PET-OMAD-S (machine-learned potential) gives CaY3Ga8 (space group R3m) a volume of 19.2 Å³ per atom.

EAM (force field) predicts that bcc Pd has a volume of 15.2 Å³ per atom. In experiments on Pd (Fm-3m), the volume is 14.71 Å³/atom (diffraction).

DFT-r2SCAN predicts that Mg3TaSe4 (space group Cmmm) has a volume of 19.7 Å³ per atom.

DFT-PBEsol predicts that MnFe6Ge6 (space group P6/mmm) (ε_[11-20] = -2%, uniaxial) has a volume of 12.7 Å³ per atom.

DFT-r2SCAN gives CrTi2NbN4 (space group Cm) (magnetic ordering: 120° spiral) a volume of 9.7 Å³ per atom.

r2SCAN+D3(BJ) gives C7H5AtO2 (space group P21) a volume of 12.0 Å³ per atom.

DFT-PBEsol gives AuIn4P2 (space group C2/m) a volume of 23.3 Å³ per atom.

MACE-MPA-0 (machine-learned potential) gives Ba2ZnAl (space group Imm2) a volume of 32.9 Å³ per atom.

PET-OMAD-S+D3(BJ) (machine-learned potential) gives CdZn3Te4 (space group I-42m) a volume of 28.4 Å³ per atom.

SevenNet-l3i5 (machine-learned potential) gives Ga2InAs3 (space group Cmc21) a volume of 25.7 Å³ per atom.

SevenNet-0 (machine-learned potential) predicts that InScN2 (space group P-3m1) (P-3m1-ordered, unlike-pair fraction 50%) has a volume of 14.3 Å³ per atom.

vdW-DF2 gives MgTiCdGa (space group Pmmm) (biaxially strained by -1% in the (010) plane) a volume of 19.1 Å³ per atom.

DFT-PBEsol gives Zr6FeGaSn (space group P-6) a volume of 19.9 Å³ per atom.

DFT-r2SCAN gives Cs6OSe2 (space group P-3m1) (at p = 1 GPa) a volume of 36.9 Å³ per atom.

BEEF-vdW gives CoSi4O10 (space group P4/ncc) a volume of 13.8 Å³ per atom.

GAM gives zinc-blende BeTe (ε_[110] = -2.4%, uniaxial) a volume of 23.2 Å³ per atom.